First-principles data

orthorhombic NiEuO₃ perovskite / r2SCAN+U / volume dependence of the magnetic moment, ∂ln m/∂ln V 0.36 / bulk modulus under hydrostatic loading 172 GPa; vs expt.: bulk modulus 195 GPa (distorted perovskite, refined as orthorhombic Pbnm, 8 K, synchrotron powder XRD)
Pb₂RaAs₂ (R3̄m) / r2SCAN+rVV10 / 6s-projected electron count per Pb site in the occupied bands 1.8 / band center ε_6s − E_VBM of occupied Pb states -8.18 eV / 6p-projected electron count per Pb site in the occupied bands 2.0 / 4s-projected electron count per As site in the occupied bands 1.7 / band center ε_4s − E_VBM of occupied As states -10.39 eV / 4p-projected electron count per As site in the occupied bands 4.1
ordered ScPd₂Ga₀.₅Al₀.₅ (P3̄m1) / DFT (r2SCAN) / 3d-projected electron count per Sc site in the occupied bands 1.7 / band center ε_3d − EF of occupied Sc states -2.24 eV / 4d-projected electron count per Pd site in the occupied bands 9.3 / band center ε_4d − EF of occupied Pd states -3.58 eV / 4s-projected electron count per Ga site in the occupied bands 1.3 / band center ε_4s − EF of occupied Ga states -6.72 eV
Al₃MnLa₂ (P6₃/mmc) / DFT (r2SCAN) / mean atoms-in-molecules (AIM) charge on La 1.07 e / mean atoms-in-molecules (AIM) charge on Mn -0.36 e / mean atoms-in-molecules (AIM) charge on Al -0.60 e